DFT results

WMoS3Se [P3m1], -1.2% uniaxial strain along [0001] by PET-OMat-S+D3(BJ) (machine-learned potential) => cell volume per atom 18 Å^3/atom
rhombohedral NPY<sub>2</sub> [R-3m], -1.6% uniaxial strain along [1-100] by GGA-PBEsol => cell volume per atom 18 Å^3/atom
Ga6P5As [Pmm2] by PBEsol+D3(BJ) => cell volume per atom 20 Å^3/atom
orthorhombic CN<sub>3</sub>Ti<sub>4</sub> [Cmmm], -2% biaxial strain in the (001) plane by GGA-PBEsol => cell volume per atom 9 Å^3/atom
cubic NV by PET-OMat-S (machine-learned potential) => cell volume per atom 9 Å^3/atom [measured: volume 8.79 Å³/atom (diffraction)]
monoclinic AsFPSb<sub>2</sub> [C2/m] by DFT-LDA => cell volume per atom 21 Å^3/atom
monoclinic Cr<sub>2</sub>N<sub>5</sub>Ti<sub>3</sub> [C2/m], +0.8% biaxial strain in the (010) plane by MACE-MPA-0 (machine-learned potential) => cell volume per atom 9 Å^3/atom
orthorhombic TaW [Cmmm], +3% uniaxial strain along [100] by PET-OMAD-S (machine-learned potential) => cell volume per atom 17 Å^3/atom
trigonal Al<sub>2</sub>CNZr<sub>4</sub> [P-3m1] by GGA-PBEsol => cell volume per atom 17 Å^3/atom
FeSb [P63/mmc], no spin by GGA-PBE => cell volume per atom 17 Å^3/atom
YLuAlN3 [Imm2], at 4 GPa by GGA-PBEsol => cell volume per atom 12 Å^3/atom
Nb2W3C2N3 [Pm], +1% biaxial strain in the (010) plane by PET-OMat-S (machine-learned potential) => cell volume per atom 11 Å^3/atom
monoclinic S<sub>2</sub>Se [C2] by PBE+D3(BJ) => cell volume per atom 24 Å^3/atom
NbN [Fm-3m] by r2SCAN meta-GGA => cell volume per atom 11 Å^3/atom [measured: volume 10.57 Å³/atom (diffraction)]
tetragonal GeInSbTe<sub>4</sub> [I-4m2] by GGA-PBEsol => cell volume per atom 30 Å^3/atom
NbTiMoN3 [Amm2] by PET-OMat-S (machine-learned potential) => cell volume per atom 10 Å^3/atom
orthorhombic AsNbPTa [Imm2], -1.6% biaxial strain in the (100) plane by PET-MAD-S 1.6 (machine-learned potential) => cell volume per atom 16 Å^3/atom
hexagonal C<sub>2</sub>ReSc [P6<sub>3</sub>/mmc] by BLYP => cell volume per atom 11 Å^3/atom
orthorhombic B<sub>2</sub>Fe<sub>3</sub>Ni [Cmcm], +1% biaxial strain in the (001) plane by PET-OMat-S (machine-learned potential) => cell volume per atom 9 Å^3/atom
WO3 [Pm-3m], -0.8% biaxial strain in the (111) plane by GGA-PBEsol => cell volume per atom 14 Å^3/atom [measured: unstrained WO3 (P21/c): volume 13.24 Å³/atom (diffraction)]
Ag2ZnSnH8 [P3m1] by r2SCAN meta-GGA => cell volume per atom 15 Å^3/atom
trigonal GeSi<sub>3</sub> [P3m1], +1.5% biaxial strain in the (0001) plane by Tersoff (force field) => cell volume per atom 21 Å^3/atom
tetragonal O<sub>3</sub>PbTi by optB88-vdW => cell volume per atom 14 Å^3/atom [measured: volume 12.68 Å³/atom (298 K, diffraction)]
monoclinic AlN<sub>2</sub>Sc [C2/m], -0.8% biaxial strain in the (010) plane by GGA-PBEsol => cell volume per atom 10 Å^3/atom
tetragonal O<sub>6</sub>Pb<sub>2</sub>ScTa [P4/mmm], at 8 GPa by GGA-PBE => cell volume per atom 13 Å^3/atom
GeSiO4 [P63] by GGA-PBE => cell volume per atom 17 Å^3/atom
Hf5AlSiC3 [R3m], -1% biaxial strain in the (0001) plane by SevenNet-0 (machine-learned potential) => cell volume per atom 15 Å^3/atom
HgMnTe2 [P-4m2], +1.5% biaxial strain in the (001) plane by DFT-LDA => cell volume per atom 31 Å^3/atom
rhombohedral CsLiNb<sub>2</sub>Se<sub>6</sub> [R32] by GGA-PBEsol => cell volume per atom 24 Å^3/atom
KLaZr2O6 [I-42m] by PBEsol+D3(BJ) => cell volume per atom 13 Å^3/atom
tetragonal Al<sub>2</sub>NiRu [P4/mmm] by PET-OMat-S (machine-learned potential) => cell volume per atom 13 Å^3/atom
SiO2 [Fddd] by r2SCAN meta-GGA => cell volume per atom 14 Å^3/atom [measured: SiO2 (P3221): volume 12.56 Å³/atom (diffraction)]